Computed values

According to r2SCAN meta-GGA, NbMn2P12 (space group C2/c) has a K_0 of 140 GPa.
According to r2SCAN meta-GGA, Ba2Al6SnTe12 (space group C2) has a K_0 of 20 GPa.
At the r2SCAN+rVV10 level, Ga₂GeAs₂ (space group Imm2) shows a K_0 of 73 GPa.
At the r2SCAN meta-GGA level, Na₃TaNb₂O₆ (space group P6₃/mmc) shows a K_0 of 166 GPa.
According to r2SCAN meta-GGA, α-Y₂Si₂O₇ has a K_0 of 137 GPa. When Y2Si2O7 (γ, P21/c) is measured, the bulk modulus is 112 GPa (ceramic).
According to r2SCAN meta-GGA, YHf₃O₃N₃ (space group R3̄) has a K_0 of 199 GPa.
According to r2SCAN+U, NiSeO₄ (space group Cmcm) has a K_0 of 83 GPa.
According to r2SCAN meta-GGA, SrCdO2 (space group Fd-3m) has a K_0 of 116 GPa.
According to r2SCAN meta-GGA, Sc₂NbVIr₄Sb₄ (space group I4̄) has a K_0 of 161 GPa.
According to r2SCAN meta-GGA, Hf3WN6 (space group Ia-3) has a K_0 of 249 GPa.
According to r2SCAN meta-GGA, Li2IrAs (space group F-43m) has a K_0 of 116 GPa.
According to r2SCAN meta-GGA, monoclinic Bi₄Ti₃O₁₂ has a K_0 of 84 GPa.
According to r2SCAN meta-GGA, rhombohedral GeTe has a K_0 of 32 GPa. Experimentally, it has a bulk modulus of 36.7 GPa (resonant ultrasound spectroscopy at room temperature).
At the r2SCAN meta-GGA level, BaTeF6 (space group P212121) shows a K_0 of 35 GPa.
According to r2SCAN meta-GGA, La₂SnO (space group P4/nmm) has a K_0 of 68 GPa.
According to r2SCAN meta-GGA, Ta₂W₃Sb₂ (space group I4/mmm) has a K_0 of 86 GPa.
According to r2SCAN meta-GGA, AlIrO4 (space group I41md) has a K_0 of 252 GPa.
According to DFT (PBEsol), Hf₂ReB₂ (space group P4/mbm) has a K_0 of 248 GPa.
At the r2SCAN+U level, ZnCoO₂ (space group Pmc2₁) shows a K_0 of 148 GPa.
At the r2SCAN+D4 level, Cd2Te3I2Br2 (space group P21/m) shows a K_0 of 17 GPa.
At the r2SCAN+rVV10 level, KGaAl₂SnP₄ (space group P6₃mc) shows a K_0 of 62 GPa.
According to r2SCAN meta-GGA, Li₃Al₄AsS₆ (space group R3) has a K_0 of 53 GPa.
At the r2SCAN meta-GGA level, CO₂ (space group P4₂/mnm) shows a K_0 of 7 GPa. As measured, CO2 (I, Pa-3) has a bulk modulus of 6.1 GPa.
At the r2SCAN meta-GGA level, Ho₂Rh₃Ge (space group R3̄m) shows a K_0 of 153 GPa.
At the r2SCAN+rVV10 level, InGeTe₂ (space group P2₁/c) shows a K_0 of 15 GPa.
At the r2SCAN+rVV10 level, CsKSb (space group P6₃/mmc) shows a K_0 of 17 GPa.
According to r2SCAN meta-GGA, RhIrO₄ (space group P4̄2₁m) has a K_0 of 279 GPa.
At the DFT (PBEsol) level, LiTiZn₂ (space group Fm3̄m) shows a K_0 of 84 GPa.
At the r2SCAN+U level, Cu₃Sc₂AlO₆ (space group P6₃/mcm) shows a K_0 of 158 GPa.
At the r2SCAN meta-GGA level, InGa₁₂AlN₁₄ (space group R3) shows a K_0 of 192 GPa.
According to r2SCAN meta-GGA, Ru2ZrSi (space group Fm-3m) has a K_0 of 236 GPa.
According to r2SCAN+U, Ba₃SrNiO₅ (space group P4/nmm) has a K_0 of 85 GPa.